MACE-MPA-0 (machine-learned potential) gives MgZn$_{3}$O$_{4}$ (#115) ([110] axis strained uniaxially by +3%) (remark: without LO-TO splitting) a top zone-centre optical mode of 558 cm-1.
GGA-PBEsol predicts that Mg$_{2}$CdZnO$_{4}$ (#123) (external pressure of 12 GPa) has an a-axis length of 4.308 Å, a c of 4.308 Å, a ρ of 6.031 g/cm3, a ⟨d$_{NN}$⟩ of 2.154 Å, a shortest Mg–X distance (X in the first shell) of 2.154 Å and a distance from magnesium to the furthest atom in its first coordination sphere of 2.154 Å.
In experiments on unstrained CuGaS2 (I-42d), the volume is 18.75 Å³/atom (diffraction). GGA-PBEsol predicts that CuGaS$_{2}$ (#123) ([001] axis strained uniaxially by +3%) has an average volume per atom of 15.5 Å³/atom.
LDA predicts that Ba$_{2}$TiVS$_{6}$ (#164) (-0.75% equibiaxial strain in (11-20)) (remark: doubtful: the k-mesh, or the interpolation on it, may be too coarse) has a DOS near E$_{F}$ (about ±0.2 eV) of 0.323 states/eV per atom.
PET-MAD-S 1.6 (machine-learned potential) predicts that a nanosheet of ZrSnSe$_{4}$ (strained -1.5% along both in-plane axes) has a strain energy per atom of 4.641 meV atom⁻¹ and an average in-plane stress σ$_{2D}$ (+ tensile, − compressive) of -1.193 N/m.
LDA gives Al2O2Se (I4/mmm) a formation energy of -2.06 eV per atom.
rigid-ion Morse (force field) gives Ge$_{3}$SiO$_{8}$ (#148) an average volume per atom of 8.7 Å³/atom.
CHGNet 0.3.0 (machine-learned potential) gives ZrTiO$_{4}$ (#65) (+0.75% shear, axes [100] and [001]) a strain energy per atom of 0.208 meV atom⁻¹ and a shear stress σ$_{s}$ of 0.749 GPa.
LDA+SOC predicts that HfMoS$_{4}$ (#187) (remark: doubtful) has a DOS near E$_{F}$ (about ±0.2 eV) of 0.135 states/eV per atom.
GGA-PBEsol gives MgCdZn$_{2}$O$_{4}$ (#156) ((11-20) in-plane biaxial strain of +2%, no out-of-plane cell relaxation) an average electron effective mass of 0.15 m0.
rev-vdW-DF2 predicts that MgPb$_{3}$O$_{4}$ (#107) (+2.25% equibiaxial strain in (001)) (remark: doubtful) has a hole effective mass (harmonic mean over directions) of 2.397 m0.
SevenNet-l3i5 (machine-learned potential) predicts that RhCu2Al2 (R3m) has a G$_{Hill}$ of 48.69 GPa, a Hill Young's modulus E$_{H}$ of 131.6 GPa, an elastic stiffness constant C$_{11}$ of 209.9 GPa, an elastic stiffness constant C$_{12}$ of 111.5 GPa, an elastic stiffness constant C$_{13}$ of 109.8 GPa and an elastic stiffness constant C$_{33}$ of 253.9 GPa.